{"compound": "full-Heusler Fe2TiGe", "space_group": "Fm-3m", "method": "DFT-r2SCAN", "average volume per atom [A^3/atom]": 11.8}
{"compound": "BaMoO₄", "space_group": "#14", "method": "r2SCAN+U", "average volume per atom [A^3/atom]": 15.0, "measured": "BaMoO4 (I41/a): volume 16.67 Å³/atom (298 K, diffraction)"}
{"compound": "RuS₂", "space_group": "#61", "method": "DFT-r2SCAN", "average volume per atom [A^3/atom]": 15.1, "measured": "RuS2 (Pa-3): volume 14.72 Å³/atom (diffraction)"}
{"compound": "InBO2", "space_group": "P1", "method": "DFT-r2SCAN", "average volume per atom [A^3/atom]": 15.8}
{"compound": "SrLa2Se4", "space_group": "I-42d", "method": "DFT-HSE06", "average volume per atom [A^3/atom]": 27.2}
{"compound": "Zn₄SnS₆", "space_group": "#21", "method": "DFT-r2SCAN", "average volume per atom [A^3/atom]": 21.4}
{"compound": "Tm₂Au₂In", "space_group": "#136", "method": "DFT-PBEsol", "average volume per atom [A^3/atom]": 21.8}
{"compound": "Na₂AlTaO₅", "space_group": "#9", "method": "DFT-r2SCAN", "average volume per atom [A^3/atom]": 12.0}
{"compound": "IrSbTe", "space_group": "P213", "method": "SCAN", "average volume per atom [A^3/atom]": 21.8}
{"compound": "FeIrSb₅Te", "space_group": "#12", "method": "DFT-PBEsol", "average volume per atom [A^3/atom]": 24.0}
{"compound": "MgTiB₄", "space_group": "#47", "method": "DFT-r2SCAN", "average volume per atom [A^3/atom]": 8.9}
{"compound": "ScZrN₂", "space_group": "#123", "method": "DFT-r2SCAN", "average volume per atom [A^3/atom]": 11.7}
{"compound": "Na₅Ge₂Se₅", "space_group": "#2", "method": "r2SCAN+rVV10", "average volume per atom [A^3/atom]": 24.7}
{"compound": "Sc3NbP4", "space_group": "P63/mmc", "method": "DFT-PBEsol", "average volume per atom [A^3/atom]": 17.3}
{"compound": "ordered Hf₀.₂₅Ti₀.₇₅IrSn", "space_group": "#215", "method": "DFT-r2SCAN", "average volume per atom [A^3/atom]": 20.0}
{"compound": "Ti₂Be₃Si", "space_group": "#194", "method": "DFT-r2SCAN", "average volume per atom [A^3/atom]": 11.5}
{"compound": "Ac₂Rh₃PdGe₄", "space_group": "#115", "method": "DFT-r2SCAN", "average volume per atom [A^3/atom]": 20.0}
{"compound": "Ni₂MnS₃", "space_group": "#194", "method": "DFT-r2SCAN", "average volume per atom [A^3/atom]": 15.0}
{"compound": "La₂InO₂", "space_group": "#139", "method": "DFT-r2SCAN", "average volume per atom [A^3/atom]": 23.8}
{"compound": "Ag2PbO2", "space_group": "C2/c", "method": "DFT-HSE06", "average volume per atom [A^3/atom]": 18.4, "measured": "volume 17.30 Å³/atom (diffraction)"}
{"compound": "AlGeO₃", "space_group": "#162", "method": "DFT-r2SCAN", "average volume per atom [A^3/atom]": 11.7}
{"compound": "CsLuZnF₆", "space_group": "#62", "method": "PBE0", "average volume per atom [A^3/atom]": 16.7}
{"compound": "SrCN2", "space_group": "Pnnm", "method": "HSEsol", "average volume per atom [A^3/atom]": 15.9, "measured": "SrCN2 (R-3m): volume 17.12 Å³/atom (293 K, diffraction)"}
{"compound": "TiNbTe", "space_group": "#129", "method": "r2SCAN+rVV10", "average volume per atom [A^3/atom]": 21.4}
{"compound": "CaB₆O₄N₄", "space_group": "#15", "method": "DFT-HSE06", "average volume per atom [A^3/atom]": 10.1}
{"compound": "CaAl₂O₄", "space_group": "#11", "method": "DFT-r2SCAN", "average volume per atom [A^3/atom]": 10.3, "measured": "CaAl2O4 (P21/c): volume 12.76 Å³/atom (diffraction)"}
{"compound": "Bi₂Te", "space_group": "#164", "method": "r2SCAN+rVV10", "average volume per atom [A^3/atom]": 35.1}
{"compound": "YPdGeSi", "space_group": "#63", "method": "r2SCAN+rVV10", "average volume per atom [A^3/atom]": 18.5}
{"compound": "NbMoO₂F₆", "space_group": "#5", "method": "r2SCAN+U+rVV10", "average volume per atom [A^3/atom]": 12.6}
{"compound": "CdSb₂", "space_group": "#98", "method": "r2SCAN+rVV10", "average volume per atom [A^3/atom]": 31.4}
{"compound": "Sc₄MgRu₃", "space_group": "#229", "method": "DFT-r2SCAN", "average volume per atom [A^3/atom]": 17.3}
{"compound": "ordered Cd₀.₅Zn₀.₅HfN₂", "space_group": "#156", "method": "r2SCAN+rVV10", "average volume per atom [A^3/atom]": 12.7}